DFT results

DFT-PBE predicts that Al3As2Sb [I-4m2] (remark: doubtful) has a static dielectric constant of 13.
DFT-PBEsol predicts that α-Cr has an elastic constant C44 of 102.6 GPa, a Poisson's ratio (Hill average) of 0.301, a longitudinal speed of sound in a polycrystal of 7.689 km/s, a transverse speed of sound in a polycrystal of 4.101 km/s and an elastic Debye temperature of 611.2 K. In the lab, Cr (Im-3m) shows a C44 of 100.8 GPa (single crystal, 300 K), a Poisson's ratio of 0.21 (293 K), a longitudinal speed of sound of 6.608 km/s (polycrystal, 293 K), a transverse speed of sound of 4.03 km/s (polycrystal, 293 K) and a Debye temperature of 630 K (calorimetric, low-temperature limit).
PET-OMat-S (machine-learned potential) gives the cadmium magnesium copper oxide CdMg2CuO4 [Pm] (remark: without LO-TO splitting) a highest zone-center phonon frequency of 580 cm-1.
PBE+rVV10L predicts that HfTiN2 [Pmmn] has a density of states within about 0.2 eV of the Fermi level of 0.328 states/eV per atom.
HSE03 gives the potassium sodium sulfide K5NaS3 [P-62m] (on the lattice of K5NaSe3) a calculated band gap of 1.9 eV.
DFT (LDA) gives β-BiI [C2/m] (+2.4% biaxial strain in the (100) plane) (remark: doubtful: the gap is so narrow that the bands may be inverted) a hole mass (harmonic mean over directions) of 0.147 m_e.
WC predicts that the strontium hafnium tin oxide Sr3Hf2SnO9 [P-3m1] has a mean electron effective mass of 0.38 m_e.
DFT-PBEsol predicts that a 2D sheet of vanadium tin sulfide VSnS4 (+2% uniaxial strain in its plane, at right angles to a shortest lattice vector, other dimensions held) has a mean distance to the nearest neighbour of 2.402 Å, a height between the outermost atoms of 2.833 Å, a shortest distance from S to its first shell of neighbours of 2.364 Å and a longest distance from S to its first shell of neighbours of 2.610 Å.
DFT-PBEsol predicts that TaNbMo2 [C2/m] has a volume of 16 Å³/atom.
PET-OMAD-S (machine-learned potential) gives the aluminum tantalum vanadium oxide Al2TaVO8 [P2] a volume of 10 Å³/atom.
DFT-PBEsol predicts that the tungsten titanium germanide WTiGe2 [Pmm2] (-2.25% uniaxial strain along [001]) has a density of states within about 0.2 eV of the Fermi level of 0.411 states/eV per atom, a mean Fermi velocity of 5.950 10⁵ m/s, an energy relative to the unstrained cell of 4.332 meV/atom and a uniaxial stress, positive in tension of -3.985 GPa.
DFT-PBEsol predicts that the magnesium zinc oxide MgZn2O3 [R3] (+1.6% biaxial strain in the (0001) plane) has a hole mass (harmonic mean over directions) of 0.672 m_e, an energy relative to the unstrained cell of 3.505 meV/atom and a mean in-plane stress, positive in tension of 3.034 GPa.